Simulation summary

PbAl₂HfO₆ in P4/mmm by LDA → calculated band gap 2.2 eV
BaSrCrBiSe₆ in F4̄3m by PBE → calculated band gap 0.0 eV
B3 ZnO, uniaxial [111] strain of +3% by MS2 → calculated band gap 0.6 eV; vs experiment: unstrained ZnO (zinc blende, F-43m): band gap 3.27 eV
Sr₂RuO₂S₂ in I4/mmm, biaxially strained by -1.5% in the (110) plane by PBEsol → calculated band gap 0.0 eV
SrIr₂ in Fd3̄m by LDA → calculated band gap 0.0 eV; vs experiment: band gap 0 eV (a metal, no gap)
Sn₂GeSiO₈ in P2/m, biaxially strained by +3% in the (001) plane by HSE06@PBE → calculated band gap 2.9 eV
alpha-ZrSi, sheared by +3.38% between the [010] and [100] axes by PBEsol → calculated band gap 0.0 eV; vs experiment: unstrained ZrSi (B27, Pnma): band gap 0 eV (metallic, no gap)
PbSiGe2 in Pmm2, -1.6% uniaxial strain along [100] by TPSS → calculated band gap 0.0 eV
Sr2TiSnO6 in P4/mmm by LAK → calculated band gap 2.6 eV
Ca₂H₃AsO₆ in P6̄2m by r²SCAN+D3(BJ)-ATM → calculated band gap 1.6 eV
Hf₂Zr₃Ti₃N₈ in P2/m, biaxially strained by -3% in the (001) plane by vdW-DF-cx → calculated band gap 0.0 eV
rhombohedral Bi₂Se₃ in R3̄m by HSE06@PBE → calculated band gap 0.5 eV; vs experiment: band gap 0.27 eV (tetradymite, 298 K)
GaB₂AsSb₂ in P3m1 by PBE → calculated band gap 0.0 eV
MgCd₂O₃ in P3̄m1 by GW (G0W0 from PBE) → calculated band gap 1.5 eV
SnReS₄ in P3m1 by PBE → calculated band gap 0.0 eV
CsZnBr₃ in P6₃/mmc by HSE06@PBE → calculated band gap 4.5 eV
LuYAl₂O₆ in P3̄m1 by optB88-vdW (remark: doubtful) → calculated band gap 3.6 eV
Na₂TaNbO₆ in R3, uniaxial [0001] strain of +1.5% by PBE → calculated band gap 2.8 eV
Zr₂TiGeO₈ in Cm, biaxially strained by +3% in the (100) plane by PBEsol → calculated band gap 3.1 eV
S₃O₄ in Pmmm by HSE06 → calculated band gap 0.0 eV
BiIn₃Se₂Te₄ in Cm by r²SCAN+rVV10 → calculated band gap 0.0 eV
In₃AlO₆ in R3 by PBE → calculated band gap 1.6 eV
BC₂N in P222₁ by HSE06@PBE → calculated band gap 3.4 eV; vs experiment: BC2N (phase not stated): band gap 2.1 eV (indirect, high-resolution EELS)
Bi2MnAlO6 in P4/mmm by LDA → calculated band gap 0.0 eV